Task: estimate the r2SCAN+rVV10 result for LiCrSn2Se6 in P-31m.
Answer: maximum local moment m_max 2.88 μ_B, saturation magnetic polarisation Js 0.00 T and energy of the lowest non-ferromagnetic order relative to the ferromagnetic state -34 meV per magnetic atom

Q: What does DFT (r2SCAN) give for Bi2O2Se in P-3?
A: The electronic part of the relative permittivity (εel) is 9.10, the frequency of the lowest Γ-point optical mode is 37 1/cm, the frequency of the highest optical mode at the Γ point (LO–TO splitting included) is 540 1/cm and the average frequency ω_avg of the polar lattice vibrations is 43 1/cm.
In experiments on Bi2O2Se (I4/mmm), the electronic permittivity is 13.3 (single crystal, in the basal plane, infrared reflectivity fit).

Q: What does DFT (r2SCAN) give for BaN4SrTi2 in P4mm?
A: The static dielectric constant is 28.4.

Task: estimate the hybrid DFT (HSE06) result for FNbO3Sn in Cc.
Answer: calculated smallest valence-to-conduction band separation at the same k-point 2.89 eV

Q: What does r2SCAN+rVV10 give for Hg2Mn4P6Sr3 in C2/m?
A: The volume is 21.0 Å^3/atom.

Task: estimate the HSE06+D3 result for Hf2S5Se in Pm.
Answer: volume 20.0 Å^3/atom

Q: What does r2SCAN+rVV10 give for CsZnSb in P63/mmc?
A: The static dielectric constant is 12.6.

Q: What does DFT (r2SCAN) give for HfTaSe4 in P2/m?
A: The current spin polarisation (positive for majority spin) is 0.0 %, the ωp,min over all directions is 1.11 eV, the ωp (maximum over directions) is 4.46 eV, the ρλ product is 23.3 10⁻¹⁶ Ω m², the (ρλ)_min (best transport axis) is 14.7 10⁻¹⁶ Ω m² and the ρ0λ along the worst transport axis is 222.3 10⁻¹⁶ Ω m².